Computed values

- SnGe2O6 in C222: PBE calculated smallest direct gap 2.532 eV
- Mo2S3Se in P3m1, sheared by +2.4% between the [11-20] and [0001] axes: GW (G₀W₀@PBE) calculated band gap 1.1 eV [lab value: Mo2S3Se (alloy, P63/mmc): optical gap 1.79 eV (1 layer, photoluminescence)]
- ZrHf3O8 in Amm2: LDA+U calculated smallest direct gap 4.360 eV
- RuCo2PdSi8 in Pmmm, at 4 GPa: PBEsol density of states within about 0.4 eV of the Fermi level 0.307 states/eV per atom
- wurtzite aluminum nitride, P = 10 GPa: PBEsol volume 10 Å³ per atom [lab value: AlN (P63mc) at ambient pressure: volume 10.43 Å³/atom (diffraction)]
- KInTe2 in I4/mcm, +4.5% biaxial strain in the (110) plane: PET-MAD-S 1.6 (machine-learned potential) volume 37 Å³ per atom [lab value: unstrained KInTe2 (I4/mcm): volume 33.53 Å³/atom (diffraction)]
- CoAgCu2Al6 in P3m1: SevenNet-l3i5 (machine-learned potential) formation energy -0.3 eV per atom
- CSiO4 in F222: PBEsol formation energy -1.7 eV per atom